Computed values

Calculations on a two-dimensional crystal of 2H ε-GaSe (3-layer) with HSE06@PBE yield a computed min. direct gap of 1.970 eV. In experiments on bulk GaSe (P-6m2), the smallest direct gap is 2.13 eV (10 K, quoted from Cingolani 1988). With HSE06, we obtain for a (11-20)-oriented ordered InAs0.4Sb0.6 surface in #160 (film 4.5 angstroms in thickness) a computed min. direct gap of 2.048 eV. In the lab, bulk InAs0.4Sb0.6 (alloy, F-43m) shows an optical gap of 0.1 eV (298 K, approximate composition of gap minimum; may be raised by Moss-Burstein shift, optical absorption). Calculations on a (1 1 0)-oriented CsKSe surface in #216 (film 8.5 angstroms in thickness) with AM05 yield a computed min. direct gap of 1.764 eV. Calculations on a (1 0 0)-oriented Zn6SeTe5 surface in #5 (film 6.4 angstroms in thickness) with PBEsol yield a computed min. direct gap of 1.535 eV. Calculations on trigonal Te in P3221 with LAK yield a computed min. direct gap of 0.659 eV. As measured, Te (P3221) has a band gap of 0.34 eV (hexagonal). With HSE06, we obtain for a (0 1 0)-oriented Al5InAs6 surface in #8 (film 6.1 angstroms in thickness) a computed min. direct gap of 0.992 eV. Calculations on ordered Ga0.5Al0.5Sb in #8 with HSE06@PBE yield a computed min. direct gap of 1.057 eV. Calculations on a (1 1 0)-oriented zinc-blende HgTe surface (film 4.6 angstroms in thickness) with PBE yield a computed min. direct gap of 1.296 eV. Experiment gives bulk HgTe (F-43m) a band gap of 0.0 eV (300 K).